Within PET-OMat-S (machine-learned potential), NbFeLiO₄ (Imma, no. 74) (remark: without LO-TO splitting) is found to have an ω_max(Γ) of 654 cm-1. Within MACE-MPA-0 (machine-learned potential), ordered SrZr₀.₅Hf₀.₅O₃ (Pmm2, no. 25) (remark: without LO-TO splitting) is found to have an ω_max(Γ) of 780 cm-1. α-GeTe (R3m) (at 4.5 GPa) was studied in PBEsol (remark: without LO-TO splitting), where its ω_max(Γ) equals 103 cm-1. In the lab, GeTe (rhombohedral ferroelectric, R3m) at ambient pressure shows a highest zone-centre phonon of 127 cm⁻¹ (Raman scattering). ReCrCa₃Se₇ (I4mm, no. 107) was studied in PET-OMat-S (machine-learned potential) (remark: without LO-TO splitting), where its ω_max(Γ) equals 273 cm-1. Within MACE-MPA-0 (machine-learned potential), CuPt-ordered In2PAs (R3m) (remark: without LO-TO splitting) is found to have an ω_max(Γ) of 290 cm-1. Ni₃Pt₂Fe₄Mn (Pm, no. 6) was studied in MACE-MPA-0 (machine-learned potential) (remark: without LO-TO splitting), where its ω_max(Γ) equals 253 cm-1. Within PBE+D3(BJ), In₂S₃ (diindium trisulfide) (R3̄m, no. 166) (ε_biax = +1.5% in the (0001) plane) (remark: without LO-TO splitting) is found to have an ω_max(Γ) of 279 cm-1. As measured, unstrained In2S3 (beta, I41/amd) has a highest zone-centre phonon of 368 cm⁻¹ (300 K, Raman). Within PBEsol, RuLaSi (P4/nmm, no. 129) (remark: without LO-TO splitting) is found to have an ω_max(Γ) of 360 cm-1.